Computed values

Task: estimate the MACE-MPA-0 (machine-learned potential) result for OsAu5 (Cmmm).
Answer: V/N 17 A^3/atom

Task: estimate the DFT-r2SCAN result for CaB2S4 (Cccm).
Answer: V/N 18 A^3/atom

Experiment gives TiPd3 (Pm-3m) a volume of 13.94 Å³/atom (diffraction).
Task: estimate the HISS result for L12 TiPd3.
Answer: V/N 15 A^3/atom

Q: What does DFT-r2SCAN give for ZrTiTa2Mo6 (Amm2) (-0.5% biaxial strain in the (001) plane)?
A: The V/N is 17 A^3/atom.

Task: estimate the PBEsol+D3 result for Cd2Hg2Se3Te (R3m).
Answer: V/N 29 A^3/atom

Q: What does PET-MAD-S 1.6 (machine-learned potential) give for TlSeS (P21/c)?
A: The V/N is 29 A^3/atom.

Task: estimate the DFT-r2SCAN result for CdAl2Te4 (P4/nbm).
Answer: V/N 31 A^3/atom

Q: What does AM05 give for 2H-YCuO2 (P63/mmc) (at 2.5 GPa)?
A: The V/N is 15 A^3/atom.

Task: estimate the DFT-PBEsol result for Rb2LiTlCl6 (Fm-3m).
Answer: V/N 27 A^3/atom

Q: What does r2SCAN+SOC give for SrLa3Al8 (P3m1)?
A: The V/N is 23 A^3/atom.

As measured, FeCo2In (Fm-3m) has a volume of 11.67 Å³/atom (diffraction).
Task: estimate the DFT (LDA) result for Heusler FeCo2In (Fm-3m).
Answer: V/N 12 A^3/atom

Task: estimate the PET-OMAD-S (machine-learned potential) result for PbSnTe2 (R-3m).
Answer: V/N 32 A^3/atom

Task: estimate the LAK result for MnIrCoGe (F-43m) (under 12 GPa pressure).
Answer: V/N 13 A^3/atom

Task: estimate the DFT-r2SCAN result for YAgS2 (P2/m).
Answer: V/N 23 A^3/atom

Task: estimate the PET-OMAD-S (machine-learned potential) result for Ga3Bi3Te4Se2 (P-1).
Answer: V/N 28 A^3/atom

Task: estimate the DFT-PBEsol result for HgZn2Te3 (P3m1).
Answer: V/N 30 A^3/atom